Computed values

GeO (P212121) by AMSET without the carriers' screening of phonons (r²SCAN's bands fitted to HSE06's, with spin-orbit coupling) → relative contribution of polar optical phonons to hole scattering in the pure crystal at 600 K 84 %, p-type power factor anisotropy at 600 K (AMSET, best-axis peak over worst-axis value at the same doping) 3.3, peak thermoelectric power factor (PF) for holes along the most favorable axis calculated with AMSET at 600 K 7.7 μW/(cm K²), electrical conductivity σ computed with AMSET for 10¹⁹ cm⁻³ hole doping at 600 K 13 S/cm, μ$_{p}$ from AMSET at 600 K and 10¹⁹ holes/cm³ 8 cm²/(V s)
Ti3P-type Nb$_{3}$Si, (120) surface plane by r2SCAN → surface energy 2.45 J/m^2
VNiSi (Pnma, No. 62) by r²SCAN, with independent particles → imaginary refractive index k of the film at 193 nm 1.92, refractive index n of the film at 193 nm 1.89, film thickness required to reach an optical density of 3 at 193 nm 55 nm
HoPt (Pnma, No. 62) by r2SCAN (remark: 4f moments left out) → net magnetization 0.00 μ_B/atom
Li$_{2}$CuW$_{2}$O$_{8}$ (P-1, No. 2) by r²SCAN+U with the gap of HSE06, with independent particles → imaginary refractive index k of the film at 248 nm 0.14, refractive index n of the film at 248 nm 2.41
LiMnSnO$_{4}$ (Imma, No. 74) by r²SCAN+U → enthalpy of formation -2.05 eV/atom
Y$_{3}$Ru (Pnma, No. 62) by r2SCAN → ω$_{max}$(Γ) without LO-TO splitting 195 cm-1, wavenumber of the softest optical phonon 32 cm-1, frequency of Y vibrating in phase with its periodic images 125.2 cm-1
ScP$_{5}$O$_{14}$ (Pnma, No. 62) by Boltzmann equation in r²SCAN → r2SCAN BTE coherent share of κ$_{lat}$ at 300 K 33.75 %, mode-averaged phonon linewidth normalized by frequency at 300 K with the r2SCAN meta-GGA 2.7 %
GdCuAl$_{3}$ (I4mm, No. 107) by r2SCAN → enthalpy of formation -0.48 eV/atom
Ca$_{3}$IrO$_{6}$ (P2$_{1}$/c, No. 14) by r²SCAN with the gap of HSE06, with independent particles → imaginary refractive index k of the film at 365 nm 0.77, refractive index n of the film at 365 nm 2.83
GaAl$_{2}$P$_{3}$ (Cc, No. 9) by r2SCAN → largest principal value of the r2SCAN BTE lattice thermal conductivity tensor at 300 K 40.10 W/(m·K)
Pt$_{5}$Ag$_{7}$ (Pm, No. 6) by r²SCAN+D4 → bulk elastic modulus 167 GPa
K$_{2}$LiInAs$_{2}$ (Cmce, No. 64) by TASK → calculated TASK lowest direct band gap minus fundamental band gap 0.03 eV
Sc5OsZn4 (P4/mmm) by the Boltzmann equation for a metal (on r²SCAN's electron-phonon coupling, with PBEsol's spin-orbit correction) → electron mean free path λ (300 K) 5.5 nm, intrinsic (phonon-limited) resistivity ρ at 300 K 24.77 μΩ cm, line resistivity at 8 nm linewidth and 300 K (square cross-section, r2SCAN with any spin-orbit coupling correction) 32.8 μΩ cm, r2SCAN Drude scattering time τ of electrons at 300 K, including any SOC correction 10.6 fs, maximum-to-minimum directional resistivity ratio from r2SCAN with any spin-orbit coupling correction 1.17, electrical resistivity due to phonon scattering at 300 K in the direction of highest conductivity (r²SCAN plus any spin-orbit coupling correction) 22.35 μΩ cm
BaSnS2 (P21/c) by r²SCAN+rVV10 → average volume per atom 28.8 Å^3/atom [lab value: volume 28.57 Å³/atom (diffraction)]
calcium monoselenide (F-43m, No. 216), (110) surface plane by r²SCAN+rVV10 → VBM depth below vacuum 5.31 eV
TaV4H4 (I4/m) by r²SCAN+rVV10 → calculated VBM–CBM gap 0.00 eV
La4ON2 (R-3m) by rev-vdW-DF2 → enthalpy of formation -1.74 eV/atom
Ga$_{4}$GeSb$_{2}$Se (I-4, No. 82) by r²SCAN+rVV10 → enthalpy of formation -0.26 eV/atom
ThRe2Al10(011) surface (Cmcm, no. 63) by r2SCAN → surface energy 1.69 J/m^2
Ta$_{4}$W$_{3}$Ru (Im-3m, No. 229), spin-orbit: if heavy by the Boltzmann equation for a metal (on r²SCAN's electron-phonon coupling, with PBEsol's spin-orbit correction) → phonon-limited electrical resistivity at 300 K (r2SCAN, including any spin-orbit correction) 6.30 μΩ cm, phonon-limited electrical resistivity at 300 K in the lowest-resistivity direction 6.30 μΩ cm, electrical resistivity anisotropy ratio (max/min) 1.00, electron λ$_{mfp}$ (300 K, r2SCAN, any SOC correction applied) 25.3 nm, r2SCAN Drude scattering time τ of electrons at 300 K, including any SOC correction 28.9 fs, line resistivity at 8 nm linewidth and 300 K (square cross-section, r2SCAN with any spin-orbit coupling correction) 25.9 μΩ cm
BiAs (R3m) by r²SCAN+rVV10, Reuss's bound at 300 K → Reuss bulk modulus at 300 K from dispersion-corrected r2SCAN 37.0 GPa
Nb2Ge (I4/mcm) by HSE06 with spin-orbit coupling → Weyl node separation (nodes closest to E$_{F}$, HSE06) 0.00 Å⁻¹, base-10 logarithm of the electron carrier concentration per cubic centimeter at 300 K, calculated with the HSE06 hybrid functional 21.13
La$_{2}$ZnO$_{4}$ (Cmce, No. 64) by HSE06 → calculated VBM–CBM gap 3.28 eV
antiperovskite Co$_{3}$CuN by r2SCAN → theoretical density 8.19 g/cm^3, E$_{hull}$ (compound itself excluded from the hull) 51 meV per atom, cohesive energy E$_{c}$ 4.52 eV/atom, total DOS at the Fermi energy 0.34 per eV per atom
Cd$_{3}$ZnS$_{4}$ (I-42m, No. 121) by r2SCAN → BTE-calculated LTC along the a axis at 300 K using r2SCAN 9.90 W/(m·K), lattice thermal conductivity along the b axis at 300 K (BTE, r2SCAN) 9.90 W/(m·K), r2SCAN BTE lattice thermal conductivity along c at 300 K 9.04 W/(m·K), thermal-conductivity-weighted median phonon mean free path at 300 K from r2SCAN BTE calculations 172.0 nm, average lattice thermal conductivity κ$_{L}$ at 300 K without isotope scattering (Boltzmann transport equation, r2SCAN) 10.01 W/(m·K), four-phonon scattering fraction for heat-carrying modes at 300 K from the Boltzmann transport equation with r2SCAN 25.4 %
antiperovskite Mn$_{3}$InN (Pm-3m, No. 221), (110) surface plane by r2SCAN → surface energy 1.26 J/m^2
HfTaN (P4/nmm, No. 129), (110) surface plane by r2SCAN → E$_{vac}$ − E$_{F}$ 3.86 eV
lead bismuth niobate (I4/mmm, No. 139) by a calculation of effective masses (r²SCAN on HSE06's structure, without spin-orbit coupling) → DOS effective mass of electrons m$_{de}$ 1.62 m₀, hole DOS mass 2.43 m₀, direction-averaged hole mass 0.85 m₀, minimum energy separation to the next conduction band for states near the CBM 0.00 eV, effective electron mass m$_{n}$* in the direction of lowest mass 0.32 m₀, energy separation between the CBM and the opposite-spin conduction band edge 0.00 eV
Ba$_{3}$ZnAl$_{4}$ (Pmmn, No. 59), (110) surface plane by r2SCAN → surface energy 0.54 J/m^2
Cd4GeSe6 (Cc) by r²SCAN+rVV10 → rigidity modulus 18 GPa, modulus of elasticity in tension 46 GPa
Mg$_{3}$CrN$_{4}$ (Pmn2$_{1}$, No. 31) by DD-r²SCANH → calculated VBM–CBM gap 3.36 eV